In the lab, Sb2Se3 (Pnma) shows a = 11.781, b = 3.977, c = 11.631 Å (powder X-ray diffraction, on the paper's own axes). In the lab, unstrained Sb2Se3 (orthorhombic, Pnma) shows a density of 5.81 g/cm³.
Q: What does HSE06+D3 give for antimonselite (diantimony triselenide) (-2% uniaxial strain parallel to [001])?
A: The lattice constant a is 12.18 Å, the unit-cell edge length b is 3.976 Å, the cell length c is 11.32 Å, the calculated density is 5.818 g/cc, the average nearest-neighbor distance ⟨d_NN⟩ is 2.629 Å and the minimum distance from Sb to its nearest neighbors is 2.585 Å.

Q: What does r2SCAN give for Al3BP3As in No. 25?
A: The lattice constant a is 3.711 Å, the unit-cell edge length b is 7.521 Å, the cell length c is 5.342 Å, the calculated density is 2.892 g/cc and the average nearest-neighbor distance ⟨d_NN⟩ is 2.211 Å.

Q: What does r2SCAN give for Mg2Pt2Ga in C2/m?
A: The lattice constant a is 8.730 Å, the unit-cell edge length b is 5.517 Å, the cell length c is 4.060 Å, the calculated density is 9.751 g/cc, the average nearest-neighbor distance ⟨d_NN⟩ is 2.602 Å and the average distance between Pt and its 10 nearest neighbours is 2.742 Å.

Q: What does r2SCAN+rVV10 give for ZrTiGeS6 in No. 156?
A: The lattice constant a is 3.504 Å, the cell length c is 17.40 Å, the calculated density is 3.626 g/cc and the average nearest-neighbor distance ⟨d_NN⟩ is 2.470 Å.

In experiments on Ba2BO3Br (P-3m1), a = 5.516, c = 11.019 Å.
Q: What does HSE06 give for Ba2BO3Br in No. 164?
A: The lattice constant a is 5.517 Å, the cell length c is 11.14 Å, the calculated density is 4.673 g/cc, the average nearest-neighbor distance ⟨d_NN⟩ is 2.041 Å and the average distance between Br and its 5 nearest neighbours is 3.408 Å.

As measured, NiGe (Pnma) has a = 5.381, b = 3.428, c = 5.811 Å (on the paper's own axes).
Task: estimate the r2SCAN result for orthorhombic nickel monogermanide ((001) in-plane biaxial strain of -2%).
Answer: lattice constant a 5.180 Å, unit-cell edge length b 3.394 Å, cell length c 5.954 Å, calculated density 8.332 g/cc, average nearest-neighbor distance ⟨d_NN⟩ 2.317 Å and minimum distance from Ni to its nearest neighbors 2.317 Å

Q: What does r2SCAN give for Nb5Co in No. 10?
A: The lattice constant a is 4.556 Å, the unit-cell edge length b is 3.254 Å, the cell length c is 7.108 Å, the calculated density is 8.706 g/cc, the average nearest-neighbor distance ⟨d_NN⟩ is 2.717 Å and the average distance between Co and its 8 nearest neighbours is 2.748 Å.

Q: What does r2SCAN+D3(BJ) give for LuSbI6 in C2 (+2% biaxial strain in the (001) plane)?
A: The lattice constant a is 7.602 Å, the unit-cell edge length b is 13.16 Å, the cell length c is 7.349 Å, the calculated density is 5.082 g/cc, the average nearest-neighbor distance ⟨d_NN⟩ is 2.989 Å and the minimum distance from Lu to its nearest neighbors is 2.981 Å.

As measured, unstrained S (S8 molecular solid, Fddd) has a density of 2.07 g/cm³ (298 K).
Task: estimate the HSE06+D3 result for elemental sulfur in No. 154 (+1.5% uniaxial strain parallel to [0001]).
Answer: lattice constant a 8.004 Å, cell length c 4.391 Å, calculated density 1.967 g/cc, average nearest-neighbor distance ⟨d_NN⟩ 2.048 Å, minimum distance from S to its nearest neighbors 2.047 Å and longest S bond length in the first coordination shell 2.051 Å

Task: estimate the r2SCAN result for Al2NP in No. 31 (under an applied pressure of 6 GPa).
Answer: lattice constant a 3.370 Å, unit-cell edge length b 6.116 Å, cell length c 5.424 Å, calculated density 2.939 g/cc, average nearest-neighbor distance ⟨d_NN⟩ 1.992 Å and minimum distance from Al to its nearest neighbors 1.891 Å

Task: estimate the r2SCAN result for Ca6SnO8 in No. 225 (under an applied pressure of 1.5 GPa).
Answer: lattice constant a 9.506 Å, calculated density 3.767 g/cc, average nearest-neighbor distance ⟨d_NN⟩ 2.249 Å, minimum distance from O to its nearest neighbors 2.104 Å, longest O bond length in the first coordination shell 2.377 Å and change in cell volume -1.327 %

Task: estimate the r2SCAN+rVV10 result for TiMoTe4 in No. 187.
Answer: lattice constant a 3.641 Å, cell length c 13.97 Å, calculated density 6.776 g/cc and average nearest-neighbor distance ⟨d_NN⟩ 2.751 Å